Computed values

tetragonal MnCo2Ga3 [P4/mmm], biaxially strained by -2.4% in the (110) plane by DFT (LDA) -> net magnetic moment 0.4 μB/atom
TiCu [Pmma] by v2-sregTM -> net magnetic moment 0.2 μB/atom
hexagonal PtNi5 [P-6m2], +1.5% biaxial strain in (0001), no Poisson relaxation by DFT-HSE06 -> net magnetic moment 1.0 μB/atom
orthorhombic Fe2Pd4CuPt [Cmmm], at 8 GPa by v2-sregTM -> net magnetic moment 1.0 μB/atom
tetragonal Ba2Cu2CoO2Se2 [I4/mmm] by DFT-HSE06 -> net magnetic moment 0.3 μB/atom
cubic HfZrMn4 [F-43m], -0.5% [110] uniaxial strain by DFT-PBEsol -> net magnetic moment 0.5 μB/atom
NiIr3 [Pm-3m] by DFT-HSE06 (remark: doubtful) -> net magnetic moment 0.8 μB/atom
cubic TiRuAl2 [Fm-3m], with the lattice vectors of TiAgAl2 by DFT (LDA) -> net magnetic moment 0.0 μB/atom
orthorhombic Ce2Zn2Al4SiGe [Amm2] by PBEsol+SOC -> net magnetic moment 0.1 μB/atom
tetragonal Sc2MnFeAu8 [I4/mmm] by optB86b-vdW+SOC -> net magnetic moment 0.6 μB/atom
tetragonal Fe2RuIn3 [P4/mmm] by HSEsol (remark: doubtful: the cell isn't fully relaxed) -> net magnetic moment 1.0 μB/atom
FeN4 [P-1], -3% biaxial strain in the (001) plane by DFT-HSE06 -> net magnetic moment 0.0 μB/atom
trigonal HfV2S6 [P-31m] by r2SCAN+D3(BJ) -> net magnetic moment 0.2 μB/atom
rhombohedral MnMo3S8 [R-3m] by rVV10 -> net magnetic moment 0.2 μB/atom
orthorhombic DyWO4 [Cmmm] by DFT-HSE06 -> net magnetic moment 0.7 μB/atom
Re2MoS4Se2 [P-6m2] by LDA (VWN) -> net magnetic moment 0.0 μB/atom
tetragonal Cs2MoF5 [P4/mmm], biaxially strained by +0.75% in the (001) plane by DFT (LDA) (remark: not the ground state) -> net magnetic moment 0.4 μB/atom
hexagonal CeCuGe [P63/mmc], +1.6% biaxial strain in (0001), no Poisson relaxation by DFT-r2SCAN -> net magnetic moment 0.3 μB/atom; vs experimental value: unstrained CeCuGe (P63/mmc): saturation moment per atom 0.4 μB (powder, 4.2 K, magnetization to 35 T extrapolated to zero field)
monoclinic CsCuAlF6 [C2], with the lattice vectors of CsAgAlF6 by v2-sregTM -> net magnetic moment 0.1 μB/atom
trigonal MoZnInF6 [P312] by DFT-HSE06 -> net magnetic moment 0.3 μB/atom
orthorhombic EuMg2Au [Cmcm] by r2SCAN+SOC -> net magnetic moment 1.8 μB/atom
Heusler TiCo2Al, biaxially strained by +3.6% in the (001) plane by DFT-HSE06 (remark: doubtful) -> net magnetic moment 0.3 μB/atom; vs experimental value: unstrained TiCo2Al (L2_1, Fm-3m): saturation moment per atom 0.175 μB
monoclinic MnIr3 [P2/m] by optB88-vdW -> net magnetic moment 0.0 μB/atom
tetragonal EuRhSi [P4/nmm] by r2SCAN+SOC -> net magnetic moment 2.4 μB/atom
monoclinic Co2PdPtNi8 [C2/m] by DFT-HSE06 (remark: doubtful: the cells may be in different spin or electronic states, so their differences needn't come from the stated change) -> net magnetic moment 1.0 μB/atom
CsVS2 [C2/c], -1% uniaxial strain along [010] by DFT-HSE06 -> net magnetic moment 0.0 μB/atom
cubic ScPdCoIn [F-43m] by rev-vdW-DF2+SOC -> net magnetic moment 0.2 μB/atom
fct CoPt by DFT-HSE06 (remark: doubtful: the cell isn't fully relaxed) -> net magnetic moment 1.3 μB/atom; vs experimental value: net moment 1.2 μB/atom
rhombohedral Co3Si2 [R-3m] by optPBE-vdW -> net magnetic moment 0.1 μB/atom
cubic MoRuNiAl [F-43m] by DFT-r2SCAN -> net magnetic moment 0.3 μB/atom
Fe2Mn2Al [R-3m] by DFT-PBEsol -> net magnetic moment 0.8 μB/atom
tetragonal DyMn2GeSi [I4mm], with the lattice vectors of LaMn2GeSi by PBEsol+U (remark: doubtful: the run may have ended in a false, metastable or unconverged electronic or spin state) -> net magnetic moment 1.7 μB/atom